At the PET-OMat-S (machine-learned potential) level, magnesium hafnate (MgHfO3) (R-3) shows a volume of 11.7 Å³ per atom. According to OFR2, Pd2GeSi (Pmc21) has a volume of 15.3 Å³ per atom. According to optB86b-vdW, Ta4Co3 (P6/mmm) has a volume of 14.4 Å³ per atom. According to HSE, fluorite-type BaBr2 (Fm-3m) has a volume of 38.4 Å³ per atom. Experimentally, BaBr2 (Pnma) has a volume of 33.90 Å³/atom (diffraction). According to GGA-PBEsol, ordered Lu2TiMg0.5Zn0.5N (I4/mmm) has a volume of 17.7 Å³ per atom. At the HSE level, ordered Mg0.5Cd0.5 (P4/mmm) (remark: doubtful: it relaxed to a cell whose proportions differ from the given one's by over 8%) shows a volume of 21.4 Å³ per atom. When Mg0.5Cd0.5 (Pmma) is measured, the volume is 21.31 Å³/atom (diffraction). According to HSE12, In2N (P63mc) has a volume of 17.0 Å³ per atom. According to HSE, CdPtSn2O6 (Cmmm) (at 6 GPa) has a volume of 12.1 Å³ per atom. According to PET-OMat-S (machine-learned potential), Ti2AlC (R-3m) (-1.5% biaxial strain in the (11-20) plane) has a volume of 13.7 Å³ per atom. At the optB88-vdW level, TaV2SiC4 (P3m1) (+2% biaxial strain in the (10-10) plane) shows a volume of 12.2 Å³ per atom. According to LC-ωPBE, Ga6NP4As (R3) has a volume of 18.1 Å³ per atom. According to HSE, Ba2ZnIn (Fm-3m) has a volume of 37.3 Å³ per atom. According to r²SCAN, PbSnSSe (R3m) (at 3 GPa) has a volume of 25.6 Å³ per atom. According to TM, CdIn2GeO6 (R-3) has a volume of 12.2 Å³ per atom. At the HSE03 level, SrMg2P2 (I4/mmm) shows a volume of 22.6 Å³ per atom. At the r²SCAN+rVV10 level, Sc2Ge (P4/nmm) shows a volume of 20.4 Å³ per atom.